DFT results

Formula  Symmetry  System  Functional  Remark  Result  lab value
CaAl2O4  P2_1/m  Br atom occupying an O lattice site (site 3 of 4), sublattice concentration 1/16  PBEsol  -  calculated largest eigenvalue gap in the neighborhood of the Fermi level 4.184 eV; calculated energy gap between occupied and unoccupied states 0.371 eV  -
UCu2P2  P-3m1  (11-20)-oriented surface, slab thickness = 3.8 Å  r²SCAN  -  E_surf 1.1 J m⁻²  -
K2PtTe2  C2/m  -  B1WC  -  calculated largest eigenvalue gap in the neighborhood of the Fermi level 1.628 eV; calculated energy gap between occupied and unoccupied states 1.628 eV  -
Sb2TaVO8  Cm  -  HSEsol  doubtful: it includes the strain energy of another functional's geometry  SbVO4–SbTaO4 mixing energy (Cmc21 endmembers as reference) 14.76 meV/atom  -
PbCdSeTe  R3m  S atom occupying a Te lattice site, sublattice concentration 1/7  PBEsol  -  ΔE_sub -0.2 eV  -
A15 Nb3Te  -  -  r²SCAN  -  a-axis lattice constant 5.269 Å  a = 5.261 Å
Au5Ag2In6Sb2  P1  -  WC  -  DOS near E_F (about ±0.4 eV) 0.319 states/eV per atom  -
ScRhPt2  C2/m  -  SOGGA11  -  DOS near E_F (about ±0.4 eV) 0.836 states/eV per atom  -
Na3BrI2  I4/mmm  (110)-oriented surface, slab thickness = 15.7 Å  r²SCAN  -  E_surf 0.1 J m⁻²  -
ordered Hf0.5Zr0.5Au  P4mm  neutral Hf on the Zr site, pure-element reservoirs, 32-atom supercell  PBEsol  -  E_f 0.0 eV  -
AlPt27Pd4  Pm-3m  -  AM05  -  DOS near E_F (about ±0.4 eV) 1.405 states/eV per atom  -
LuTlPo2  R-3m  (11-20)-oriented surface, slab thickness = 13.2 Å  optB88-vdW  -  calculated electronic band gap 1.0 eV  -
AgCo3CuAl3  P4mm  -  r²SCAN  -  magnetic moment per atom 0.6 μB/atom  -
Cs2PuCl6  P-3m1  -  PBEsol  -  largest on-site spin moment 3.954 μ_B  -
ordered ZnS0.625Se0.375  Pmm2  neutral Se on the S site (site 3 of 3), pure-element reservoirs, 32-atom supercell  HSE06  -  E_f 0.2 eV  -
HMnCl3  P-1  neutral Cl vacancy (site 1 of 3), 30-atom cell  r²SCAN+rVV10  not the ground state  total spin magnetic moment of the cell 29 μ_B; largest on-site spin moment 4.539 μ_B  -
Hf5N4  I4/m  (100)-oriented surface, slab thickness = 7.1 Å  PBEsol  -  work function Φ 2.8 eV  -
Fe5Ga  Cmmm  -  r²SCAN+SOC  -  magnetic moment per atom 2.2 μB/atom  -
Hf3S5Te  P31m  freestanding sheet, 4 ML  r²SCAN+D3(BJ)  -  effective mass of electrons 0.46 m_e  -
TiVNi2Si2Ge2  Fmmm  -  r²SCAN+rVV10  -  calculated electronic band gap 0.0 eV  -
Au2Ag  Pnma  (100) surface, 11.6 Å film  PBEsol  -  DOS near E_F (about ±0.2 eV) 0.319 states/eV per atom  -
SnGe  R3m  neutral Ge vacancy (site 1 of 4), 32-atom cell  vdW-DF2  -  DOS near E_F (about ±0.4 eV) 0.191 states/eV per atom  -
MgGeP2  I-42d  Te substituting for P, 1 in 16  r²SCAN  -  calculated largest eigenvalue gap in the neighborhood of the Fermi level 1.291 eV; calculated energy gap between occupied and unoccupied states 0.000 eV  undoped MgGeP2 (sphalerite, F-43m): band gap 2.0 eV
CsAuF6  R-3m  (11-20)-oriented surface, slab thickness = 8.1 Å  PBEsol  -  VBM depth below vacuum 8.8 eV  -
Zr2Ti2CrN5  I4mm  (110)-oriented surface, slab thickness = 6.6 Å  PBEsol  not the ground state  E_surf 1.3 J m⁻²  -
K3NaCu2As2  Pm  neutral As interstitial, 32-atom cell  PBEsol  doubtful  total spin magnetic moment of the cell 0.500 μ_B; largest on-site spin moment 0.085 μ_B  -
Pd6InSb  P-6m2  neutral Sb on the Pd site (site 2 of 2), 24-atom simulation cell  PBEsol  -  DOS near E_F (about ±0.4 eV) 0.464 states/eV per atom  -
Ca2NiAgC  P4/mmm  neutral Ag monovacancy, pure-element reservoirs, 30-atom supercell  LDA  doubtful: it includes the strain energy of another functional's geometry  E_f 0.5 eV  -
Nb2WMo4  Fmm2  -  optB86b-vdW  -  DOS near E_F (about ±0.4 eV) 0.593 states/eV per atom  -
Ga5AlP5As  P3m1  neutral Ga monovacancy (site 1 of 5), 48-atom simulation cell  r²SCAN  -  average nearest-neighbor outward relaxation at the defect site -0.027 Å; displacement d_max of the most displaced host atom 0.048 Å  -
Ba2MgAu  R3m  (11-20) surface, 4.7 Å film  HSE06  -  work function Φ 2.5 eV  -
Ta3Mo3CN5  P2  -  OFR2  doubtful: it includes the strain energy of another functional's geometry  TaMoN2–TaMoC2 mixing energy (Pmm2 endmembers as reference) -61.1 meV/atom  -